Formula; Space group; System; Functional; Result; observed
NaMnBr4; Fdd2, No. 43; -; r2SCAN+U; "maximum on-site magnetic moment 4.01 μB; J_s 0.27 T; magnetic energy difference ΔE = E_other − E_FM (lowest-energy other order) 10 meV per magnetic atom"; -
CsVO2Se; Cmc2_1, No. 36; -; PBE; mean atomic volume 32 Å³/atom; -
Bi2OCl3F; P-1, No. 2; -; r2SCAN; mean atomic volume 22 Å³/atom; -
Rb2AgFeCl6; C2/m, No. 12; -; r2SCAN+U+rVV10; "crystallographic density D_x 3.56 g cm⁻³; formation energy ΔE_cp relative to the most competing phases -23 meV atom⁻¹"; -
Na5IO6; C2/m, No. 12; species: CO2; r2SCAN; "energy released on CO2 uptake 0.98 eV per molecule; gravimetric CO2 uptake in the first step 26.1 %"; -
C40 vanadium disilicide; -; -; PBE; "shear elastic modulus 148 GPa; elastic modulus 345 GPa"; shear modulus = 147.9 GPa (single crystal, Hill average of measured single-crystal elastic constants), Young's modulus = 342.6 GPa (single crystal, Hill average of measured single-crystal elastic constants)
Zr2NiAl3; P6_3/mmc, No. 194; -; r2SCAN; ΔE_f -0.6 eV per atom; -
Fe2OF4; I4/mmm, No. 139; -; r2SCAN+U; total magnetic moment per atom 0.0 μB/atom; -
VW3; Fm-3m, No. 225; (1 1 0) surface; r2SCAN; E_surf 3.4 J m-2; -
Li2CrO3; C2/m, No. 12; double counting: following, kelvin: 600; PBEsol+DMFT at 600 K, paramagnetic; "E_g (DMFT, paramagnetic) 0.0 eV; DFT+DMFT mass enhancement factor 5.1; DMFT electronic specific heat coefficient per formula unit 34.0 mJ/(mol K²); largest long-time local moment (z component, paramagnetic DMFT) 1.9 μB; largest DMFT instantaneous local moment m_inst along the spin quantisation axis 2.31 μB"; -
ordered ZnTe0.75S0.25; I-42m, No. 121; -; r2SCAN+rVV10; calculated bandgap energy 1.8 eV; -
MgRhPb; Pnma, No. 62; -; r2SCAN; "crystallographic density D_x 9.68 g cm⁻³; cohesion energy 3.59 eV per atom; density of states at the Fermi level 0.38 per eV per atom"; -
mu-Mo6Co7; -; -; r2SCAN; mean atomic volume 13 Å³/atom; volume = 12.90 Å³/atom (diffraction)
LiSmSe2; P-3m1; -; r2SCAN+rVV10; "crystallographic density D_x 5.40 g cm⁻³; formation energy ΔE_cp relative to the most competing phases 48 meV atom⁻¹"; -
(SOCl2)2(Cl2); C2/m, No. 12; -; r2SCAN; ΔE_f -0.5 eV per atom; -
VI2; Fd-3m; -; r2SCAN+rVV10; ΔE_f -0.8 eV per atom; VI2 (hexagonal, P-3m1): formation enthalpy = -263.59 kJ/mol (298 K)
CoNi; P6_3/mmc, No. 194; -; PBE; "maximum on-site magnetic moment 1.75 μB; J_s 1.25 T; absolute spin polarisation at the Fermi level 74 %; magnetic energy difference ΔE = E_other − E_FM (lowest-energy other order) 69 meV per magnetic atom"; "Co0.5Ni0.5 (alloy, Fm-3m): saturation moment per atom = 1.14 μB; CoNi (alloy, Fm-3m): ordered moment = 1.8 μB (for Co, neutron diffuse scattering)"
LiAu2CrF6; Fm-3m, No. 225; -; r2SCAN+U; mean atomic volume 12 Å³/atom; -
PbC8Bi; Pmmm, No. 47; -; r2SCAN+rVV10; "crystallographic density D_x 5.46 g cm⁻³; cohesion energy 6.60 eV per atom; density of states at the Fermi level 0.166 per eV per atom"; -
BaS2O7; P2/c; -; HSE06; "calculated smallest direct gap 7.21 eV; crystallographic density D_x 3.04 g cm⁻³; formation energy ΔE_cp relative to the most competing phases 21 meV atom⁻¹"; -
Tc3N2; P3m1, No. 156; -; r2SCAN; "shear elastic modulus 148 GPa; elastic modulus 388 GPa"; -
Hg2SnS4; I-4, No. 82; -; r2SCAN+rVV10; gravimetric O2 uptake in the first step 4.9 %; -
MnMoTeO6; P21212; -; r2SCAN+rVV10; "crystallographic density D_x 5.22 g cm⁻³; formation energy ΔE_cp relative to the most competing phases 32 meV atom⁻¹; cohesion energy 5.04 eV per atom"; -
SrAg2SiSe4; I-42m, No. 121; -; r2SCAN, on the structure from HSE06; optical relative permittivity at the r²SCAN level 6.58; -
Si3O4BrCl3; C2; -; r2SCAN; mean atomic volume 26 Å³/atom; -
CsInSe2; Immm, No. 71; -; r2SCANh; "calculated smallest direct gap 2.78 eV; crystallographic density D_x 4.28 g cm⁻³"; -
K2ZnSi5S12; P1; -; r2SCAN+rVV10; mean atomic volume 22 Å³/atom; -
delta-aluminum oxyhydroxide; Pmn2_1, No. 31; -; r2SCAN0; ΔE_f -2.5 eV per atom; AlO(OH) (boehmite, Cmcm): formation enthalpy = -1000 kJ/mol (298 K)
PdTlPb; P4/mbm, No. 127; spin polarization neglected; r2SCAN+rVV10; mean atomic volume 22 Å³/atom; -
holmium oxyhydroxide (HoO(OH)); Pmn2_1, No. 31; -; r2SCAN; ΔE_f -2.9 eV per atom; -
GdHfOs2; Fm-3m, No. 225; -; r2SCAN; ΔE_f -0.3 eV per atom; -
Li2Ti3O6; C2/m, No. 12; element: Li; the filling of voids (a learned potential's choice of filling); inserted Li per f.u. 1; -